Simulation summary

According to DFT (LDA), wolframite-type NiMoO<sub>4</sub> (remark: not the ground state) has a largest local magnetic moment (spin contribution) of 1.484 Bohr magnetons. As measured, NiMoO4 (C2/m) has an ordered moment of 1.45 μB (for Ni, 1.5 K, neutron powder diffraction).
According to DFT-r2SCAN, Zr<sub>Ti</sub> in GdFeO3-type LaTiO<sub>3</sub> (1 out of 8) has a lattice parameter along the a axis of 5.649 Å, a cell length b of 7.942 Å, a length of lattice vector c of 5.590 Å, an average nearest-neighbor distance at the 6-coordinate dopant site of 2.082 Å and a ΔV<sub>atom</sub>/V<sub>atom</sub> of 2.103 %.
According to DFT-r2SCAN, MoMnGaC (11-20) (space group P-3m1) (7.4 Å thick film) has an E<sub>vac</sub> − E<sub>F</sub> of 4.07 eV.
According to DFT-HSE06, Bi<sub>2</sub>SO<sub>6</sub> (001) (space group C2/c) (15.6 Å thick film) has an E<sub>vac</sub> − E<sub>CBM</sub> of 2.19 eV.
At the r2SCAN+D3(BJ) level, a neutral Mo-on-V antisite in V2WMoS8 (space group P-6m2) (36-atom cell) shows a mean outward displacement of first-shell atoms from the defect site of 0.032 Å and a largest displacement of a host atom of 0.034 Å.
According to rMS-RPBEl, TaPtAl (space group F-43m) has an average electron effective mass of 0.14 m0.
According to DFT-r2SCAN, Hf<sub>5</sub>NbIn<sub>2</sub> (100) (space group I4/mmm) (6.5 Å thick film) has a mean nearest-neighbor separation of 2.984 Å, a film thickness t from the outermost nuclear positions of 4.765 Å and a minimum atomic pair distance r<sub>min</sub> of 2.817 Å.
According to PET-MAD-S 1.6 (machine-learned potential), Ag<sub>i</sub><sup>×</sup> in AgSnBi (space group R-3m) (24 atoms per supercell, pure elements as reference) has a formation energy of 0.26 eV.
According to rev-vdW-DF2, a sheet of SnGeTe<sub>2</sub> (space group R3m) (1L nanosheet) has an enthalpy of formation of -0.05 eV atom⁻¹.
According to r2SCAN+D3(BJ), a sheet of Hf<sub>3</sub>PtS<sub>4</sub>Te<sub>4</sub> (space group P2/m) (1L nanosheet) has a cleavage energy E<sub>cl</sub> of 0.30 J m-2.
According to SevenNet-0+D3(BJ) (machine-learned potential), Cd<sub>Ta</sub> in monoclinic LaTaO<sub>4</sub> (1 out of 4) has a substitution energy E<sub>sub</sub> of 10.96 eV.
According to DFT (LDA), Ti<sub>i</sub><sup>×</sup> in Ti<sub>6</sub>N<sub>2</sub>O (space group P-31m) (27 atoms per supercell, pure elements as reference) (remark: doubtful: it includes the strain energy of another functional's geometry) has a formation energy of 3.90 eV.
According to DFT-HSE06, a (010) film of MgSc<sub>3</sub>Zn (~10 Å slab cut parallel to {001} of the tetragonal parent structure, with Li occupying the outermost Sc sites) has an electronic DOS in a window of about ±0.2 eV centered on the Fermi energy of 0.531 states/eV per atom.
At the DFT-HSE06 level, B<sub>C</sub> in Hf<sub>2</sub>Ru<sub>6</sub>C (space group Fm-3m) (1 out of 4) shows a substitution energy E<sub>sub</sub> of -0.36 eV.
At the DD-PBE0 level, Ca substituting for Cd in wurtzite CdSe (space group P63mc) (1 in 18) shows a theoretical largest energy gap near the Fermi level of 1.447 eV and a theoretical energy separation between the highest filled and lowest empty states of 1.447 eV. In experiments on undoped CdSe (P63mc), the band gap is 1.7 eV (bulk).
At the DFT-r2SCAN level, Cd<sub>Al</sub> (site 1 of 3) in Sr<sub>2</sub>MgIn<sub>3</sub>Al<sub>4</sub> (space group P-4m2) (1 out of 16) shows a lattice parameter along the a axis of 4.602 Å, a length of lattice vector c of 11.89 Å, an average nearest-neighbor distance at the 4-coordinate dopant site of 2.860 Å and a ΔV<sub>atom</sub>/V<sub>atom</sub> of 0.547 %.
At the r2SCAN+rVV10 level, MgSc<sub>4</sub>C<sub>2</sub>S (space group P-6m2) shows an electronic DOS in a window of about ±0.4 eV centered on the Fermi energy of 0.458 states/eV per atom.
According to DFT (LDA), Zr<sub>2</sub>Co<sub>2</sub>Al (010) (space group Immm) (13.0 Å thick film) (remark: doubtful: it includes the strain energy of another functional's geometry) has a surface energy per unit area of 2.37 J m-2.
According to r2SCAN+rVV10, Pt<sub>Pd</sub><sup>×</sup> in a sheet of Pt<sub>3</sub>PdSe<sub>8</sub> (48 atoms per supercell, pure elements as reference) has a formation energy of -0.46 eV.
According to DFT-PBEsol, Sr<sub>2</sub>NiPt<sub>3</sub>Si<sub>4</sub> (space group P-4m2) has an electronic DOS in a window of about ±0.4 eV centered on the Fermi energy of 0.520 states/eV per atom.
At the BLYP level, Ir<sub>Si</sub> in B20 FeSi (Ir doping level: 25%) (remark: doubtful: the moment doesn't fit the electron count, so bands are partly filled on this k-mesh) shows a total spin moment per cell of 6.665 Bohr magnetons and a largest local magnetic moment (spin contribution) of 1.727 Bohr magnetons.
At the DFT-HSE06 level, SrAuBi<sub>2</sub> (space group P4/nmm) (remark: doubtful: it includes the strain energy of another functional's geometry) shows an enthalpy of formation of -0.51 eV atom⁻¹.
At the DD-r2SCANH level, Sc<sub>6</sub>AlN<sub>7</sub> (space group R-3) shows a theoretical largest energy gap near the Fermi level of 1.262 eV and a theoretical energy separation between the highest filled and lowest empty states of 1.262 eV.
At the DFT-r2SCAN level, Ta<sub>3</sub>NbN<sub>4</sub> (100) (space group Imm2) (4.4 Å thick film) shows an E<sub>vac</sub> − E<sub>F</sub> of 4.17 eV.